{"compound": "GeSi2N4", "space_group": "P2_1/m, no. 11", "system": "uniaxially strained by +2% along [010], zero transverse strain", "method": "PBEsol", "remark": "doubtful", "strain energy Es [meV per atom]": 6.371}
{"compound": "Li4Cl3Br", "space_group": "Cmmm, no. 65", "system": "under uniaxial strain of -3% in the [100] direction", "method": "vdW-DF2", "lowest Γ-point phonon frequency excluding acoustic modes (imaginary reported as negative) [1/cm]": 89.18}
{"compound": "AgNiPBr", "space_group": "R3m, no. 160", "method": "PET-OMat-S (machine-learned potential)", "volume per atom [Å³ per atom]": 19}
{"compound": "Pd3Co3Si2Ge", "space_group": "Pm, no. 6", "system": "sheared by +6.75% between the [001] and [010] axes", "method": "LDA", "total magnetic moment per atom [Bohr magnetons per atom]": 0.2}
{"compound": "orthorhombic MgSiN2", "space_group": "Pna2_1, no. 33", "system": "under uniaxial strain of -1.2% in the [010] direction", "method": "PBE+D3(BJ)", "theoretical band-gap energy [eV]": 4.3, "experiment": "unstrained MgSiN2 (wurtzite-type superstructure, orthorhombic, Pna21): band gap 5.6 eV (powder, X-ray absorption and emission spectroscopy)"}
{"compound": "Lu2Si2O7", "space_group": "Fd-3m", "system": "on the lattice of Lu2Ti2O7", "method": "HSE06", "theoretical band-gap energy [eV]": 5.3, "experiment": "unstrained Lu2Si2O7 (C2/m): optical gap 7.15 eV (10 K, exciton peak in synchrotron VUV luminescence excitation)"}
{"compound": "PtNi3Ge4", "space_group": "Cmmm, no. 65", "method": "PBEsol", "cell length a [angstrom]": 5.882, "lattice constant b [angstrom]": 11.83, "lattice parameter c [angstrom]": 3.074, "D_calc [g/cm³]": 10.28, "average nearest-neighbour interatomic distance [angstrom]": 2.570, "shortest Pt–neighbor distance in the first coordination shell [angstrom]": 2.676}
{"compound": "Cd2ZnTe3", "space_group": "I-4m2, no. 119", "method": "PBE", "elastic constant C33 [GPa]": 51.65, "elastic constant C44 [GPa]": 21.10, "polycrystalline Poisson's ratio ν (Hill average)": 0.318, "longitudinal sound velocity vl (polycrystalline) [km s⁻¹]": 3.262, "polycrystalline shear wave velocity [km s⁻¹]": 1.684, "elastic-constant Debye temperature TD [K]": 173.4}
{"compound": "TiSiO4", "space_group": "C2, no. 5", "method": "WC", "remark": "doubtful: it includes the strain energy of another functional's geometry", "formation energy from the elements [eV per atom]": -2.9}
{"compound": "CaF2-type CoSi2", "method": "AM05", "volume per atom [Å³ per atom]": 12, "experiment": "volume 12.87 Å³/atom (diffraction)"}
{"compound": "BaSrZr2O6", "space_group": "P4/mmm, no. 123", "system": "at p = 12 GPa", "method": "LDA", "cell length a [angstrom]": 4.050, "lattice parameter c [angstrom]": 8.097, "D_calc [g/cm³]": 6.295, "average nearest-neighbour interatomic distance [angstrom]": 2.183, "shortest Zr–neighbor distance in the first coordination shell [angstrom]": 2.000, "longest Zr bond length in the first coordination shell [angstrom]": 2.049}
{"compound": "AgAlMo2O8", "space_group": "P-3m1, no. 164", "system": "at p = 1.5 GPa", "method": "PBEsol", "volume per atom [Å³ per atom]": 14}